DFT results

| Crystal | Space group | System | Theory | Result | lab value |
|---|---|---|---|---|---|
| CaSn<sub>2</sub>Sb<sub>2</sub> | P-3m1 | lattice parameters set to CaZn<sub>2</sub>Sb<sub>2</sub> values | DFT (PBEsol) | mean nearest-neighbour (NN) spacing 2.887 angstrom; ⟨d⟩ from the Sn site to its 4 NNs 2.965 angstrom | - |
| Zr<sub>3</sub>TiNi<sub>4</sub>Sn<sub>4</sub> | P-43m | - | DFT (PBEsol) | m<sub>h</sub>* (harmonic average over directions) 0.694 m₀; shear modulus (VRH average) 77.61 GPa; modulus of elasticity (Hill average) 195.3 GPa; maximum zone-centre phonon frequency ω<sub>max</sub> of the modelled cell 244.7 cm-1; enthalpy of mixing ΔH<sub>mix</sub> from the F-43m end members TiNiSn and ZrNiSn 12.55 meV atom⁻¹; Poisson's ratio (Voigt–Reuss–Hill average) 0.259 | - |
| diamond (C) | - | uniaxial strain ε = +1.6% along [001] | PBE0@PBE | theoretical min. direct gap 7.428 eV | unstrained C (diamond, Fd-3m): smallest direct gap = 7.12 eV (onset of direct absorption, natural diamond, optical absorption) |
| rutile GeO<sub>2</sub> | P4<sub>2</sub>/mnm | under biaxial strain of -3.6% in the (001) plane, other dimensions fixed | HSE06 hybrid DFT | theoretical bandgap 4.54 eV | unstrained GeO2 (rutile, P42/mnm): band gap = 4.6 eV (single crystal, spectroscopic ellipsometry) |